Simulation summary

Formula	Symmetry	System	Method	Volume per atom [Å^3/atom]	observed
Nb2 O7 Sc2	C2/m	-	SOGGA	13.5	-
AlHBr	Immm	-	PET-MAD-S 1.6 (machine-learned potential)	23.3	-
C1 Ga1 Hf1 Ta1	P-3m1	-	r²SCAN	15.1	-
Ni8Al3C	P422	-	HSE06	11.1	-
La3 Na3 S3 Se1 Te2	Cm	-	HSE06	29.0	-
pyrochlore-type scandium disilicate	-	(111) plane strained biaxially by -2%	PBEsol	8.9	unstrained Sc2Si2O7 (C2/m): volume = 11.47 Å³/atom (diffraction)
Au1 K1 Te1	P6$_{3}$/mmc	-	PBEsol	30.7	volume = 30.36 Å³/atom (diffraction)
As2 Bi1 Sb1 Ti2	Cm	-	HSE06	19.5	-